## body-centered cubic Ta
PBE results
volume: 18 Å³ per atom
observed: volume = 18.01 Å³/atom (diffraction)